Simulation summary

Formula  Symmetry  Case  Theory  Remark  Result  lab value
ordered Ga0.875Al0.125P0.375As0.625  Pm  -  GGA-PBEsol  -  cell length a 6.831 angstrom; lattice parameter b 3.946 angstrom; c-axis lattice parameter 13.08 angstrom; calculated density 4.700 g cm⁻³; average nearest-neighbor distance 2.392 angstrom; cell angle beta (conventional cell) 100.1 deg  -
F9Sc2Y  Cmmm  -  PW91  -  average volume per atom 18.0 A^3/atom  -
orthorhombic SeSn  Pnma  (100) biaxial strain, ε = -2.4%  GW (G₀W₀@PBE)  doubtful: the k-points may have missed a band edge, or a crossing of bands  computed energy band gap 0.36 eV  unstrained SeSn (orthorhombic, Pnma): band gap 0.9 eV
AlTi3  P63/mmc  applied [0001]–[1-100] shear of +2.4%  r²SCAN  -  lowest zone-centre optic mode frequency (negative when imaginary) 155.1 cm-1  -
Cd6S5Se  P-3m1  -  PET-OMAD-S (machine-learned potential)  -  lowest zone-centre optic mode frequency (negative when imaginary) 39.26 cm-1  -
Hf2Zr3O10  R-3m  -3% uniaxial strain along [0001]  GGA-PBE  -  electron effective mass m* 0.91 m_0  -
ZnBC  P-6m2  -  MACE-MPA-0 (machine-learned potential)  -  average volume per atom 11.5 A^3/atom  -
AuSn  P63/mmc  -  GGA-PBE  -  density of states at the Fermi energy 0.420 states/eV per atom  -
Cd4Mg2S3Se3  P3m1  external pressure of 2 GPa  HSE06@PBE  -  computed energy band gap 1.94 eV  -
Ga3O6Sc  R-3  R-3 configuration, 29% heteroatomic pairs  r²SCAN  -  formation energy from the elements -2.49 eV/atom  -
AsBiCa2K2  P4mm  -  PBE0@PBE  -  computed energy band gap 2.09 eV  -
B6N5P  R3  -1.2% biaxial strain in the (0001) plane  revPBE  -  directionally averaged hole effective mass (harmonic mean) 0.775 m_0  -
Ag2CMg2O  R3m  -  GGA-PBEsol  -  formation energy from the elements -0.19 eV/atom  -
GeTa  F-43m  -  WC  -  electronic DOS in a window of about ±0.2 eV centered on the Fermi energy 0.818 states/eV per atom; mean Fermi velocity ⟨vF⟩ 3.849 10⁵ m/s  -
ordered Mg0.5Cd0.5O  P4/nmm  -  rev-vdW-DF2  without LO-TO splitting  maximum zone-center phonon frequency (no LO-TO splitting) 559 cm-1  -
ordered Hg0.5Zn0.5Se  P3m1  -  GGA-PBEsol  doubtful  single-crystal elastic constant C44 16.69 GPa; ν_VRH 0.352; vL (polycrystal) 3.409 km/s; S-wave velocity of the polycrystalline material 1.627 km/s; θD from the mean sound velocity 184.9 K  -
InN4Sc2Y  I-4m2  -  r2SCAN+D3(BJ)  -  formation energy from the elements -1.59 eV/atom  -
PbBi  C2/m  +0.8% biaxial strain in the (001) plane  GGA-PBE  doubtful  cell length a 16.07 angstrom  -
Rb2VPAs  Immm  at 4.5 GPa  GGA-PBE  -  magnetic moment 0.40 μB per atom  -
ordered Mg0.5Cd0.5Ge0.5Si0.5O3  R3  (0001) biaxial strain, ε = -1.5%  PBE0@PBE  -  computed lowest direct bandgap 6.016 eV  -
MoS4Se2W2  -  2D sheet, in-plane strain: +1.5%, biaxial  GGA-PBEsol  -  computed lowest direct bandgap 1.598 eV  -
CoCrCuGa  P4mm  external pressure of 12 GPa  GGA-PBEsol  -  electronic DOS in a window of about ±0.4 eV centered on the Fermi energy 0.780 states/eV per atom; highest spin moment of any atom 2.884 μB  -
AsTi  F-43m  -  DFT-LDA  doubtful: it includes the strain energy of another functional's geometry  formation energy from the elements -0.22 eV/atom  AsTi (P63/mmc): formation enthalpy -35.8 kcal/mol (298 K)
stishovite (O2Si)  P42/mnm  -  r²SCAN  -  computed lowest direct bandgap 6.058 eV  optical gap 8.75 eV (single crystal, 290 K, optical absorption threshold)